S1 Se3 Zn4 [Cm]; PET-MAD-S 1.6 (machine-learned potential); ΔEf: -0.90 eV/atom
Cd3 Se2 Te1 [Imm2]; SevenNet-l3i5 (machine-learned potential); ΔEf: -0.57 eV/atom
GeSi3 [P3m1]; DFT (PBE); ΔEf: 0.03 eV/atom
hafnium tantalum carbide (HfTaC2) [P2/m], atomic ordering with P2/m symmetry; SCAN (remark: doubtful: it includes the strain energy of another functional's geometry); ΔEf: -0.91 eV/atom
hexagonal lanthanum trichloride; rev-vdW-DF2 (remark: doubtful: it includes the strain energy of another functional's geometry); ΔEf: -2.66 eV/atom [measured: formation enthalpy -1071 kJ/mol (298 K, evaluated from experimental literature data)]
Mo2 Nb2 Se5 Te3 [P3m1]; PBE+D3(BJ); ΔEf: -0.57 eV/atom
tungsten molybdenum vanadium selenide (WMo2VSe8) [P-6m2]; PBE+D3(BJ); ΔEf: -0.66 eV/atom
Li2AgSn [Fm-3m]; DFT (PBEsol); ΔEf: -0.31 eV/atom
magnesium silicon arsenide [R-3m]; PBE+D3(BJ) (remark: doubtful: it includes the strain energy of another functional's geometry); ΔEf: -0.15 eV/atom
intermetallic Ti3NbCo12 [Cmmm]; PET-OMat-S (machine-learned potential); ΔEf: -0.24 eV/atom
C1 Si1 Sn1 Ti1 [Pmn21]; DFT (PBEsol); ΔEf: 0.09 eV/atom
tin lead silicide (SnPb3Si) [R3m]; DFT (PBE); ΔEf: 0.31 eV/atom
S3 Se1 Ta1 W1 [Pm]; PBE+D3(BJ); ΔEf: -0.95 eV/atom
Ge3Sn3N8 [R3]; PET-OMAD-S (machine-learned potential); ΔEf: 0.09 eV/atom
silicon(IV) oxide [I41/amd]; RPBE (remark: doubtful: it includes the strain energy of another functional's geometry); ΔEf: -2.36 eV/atom [measured: SiO2 (phase not stated): formation enthalpy -910.9 kJ/mol (298 K)]
Ag1 La1 O6 Sr1 Te1 [F-43m]; DFT (PBEsol); ΔEf: -1.87 eV/atom
Ge1 O6 Si2 [C222]; revPBE; ΔEf: -2.15 eV/atom
NbCu [P-6m2]; DFT-LDA; ΔEf: 0.25 eV/atom
intermetallic CaMg4Zr [P-6m2]; DFT (PBEsol) (remark: doubtful: it includes the strain energy of another functional's geometry); ΔEf: 0.08 eV/atom
rhenium molybdenum oxide (Re2MoO9) [I4/mmm], ordering with I4/mmm symmetry, 67% of pairs unlike; DFT-LDA; ΔEf: -2.22 eV/atom
intermetallic IrFe2Pt [P4/mmm]; AM05 (remark: doubtful: it includes the strain energy of another functional's geometry); ΔEf: -0.11 eV/atom
potassium bismuth titanium oxide (KBiTi2O6) [Fm-3m]; r2SCAN meta-GGA; ΔEf: -2.56 eV/atom
P2 Te3 Y4 [P-43m]; SCAN (remark: doubtful: it includes the strain energy of another functional's geometry); ΔEf: -0.96 eV/atom
intermetallic LiY3Pd2Zn2 [R-3m]; SevenNet-0 (machine-learned potential); ΔEf: -0.42 eV/atom
BaNiO3-type barium zirconium selenide; DFT (PBE); ΔEf: -1.62 eV/atom
copper zinc oxide (CuZnO2) [P3m1]; DFT-LDA; ΔEf: -1.12 eV/atom
B1 In2 N3 [P3m1]; MACE-MPA-0 (machine-learned potential); ΔEf: 0.23 eV/atom
copper germanium selenide [Cc]; DFT (PBEsol); ΔEf: -0.23 eV/atom [measured: formation enthalpy -173.9 kJ/mol, or -0.3004 eV/atom (powder, 298 K, EMF with a solid Cu+ electrolyte)]
Ge1 Si1 Ta1 Ti1 [Pmmm]; PET-OMAD-S (machine-learned potential); ΔEf: -0.41 eV/atom
niobium tungsten sulfide (NbWS4) [Cm]; RPBE (remark: doubtful: it includes the strain energy of another functional's geometry); ΔEf: -0.82 eV/atom
Mg2Gd3Tl2 [P63/mmc]; PBE+U; ΔEf: -0.15 eV/atom
Ag1 H2 Na1 O2 [Pm]; MACE-MPA-0 (machine-learned potential); ΔEf: -0.99 eV/atom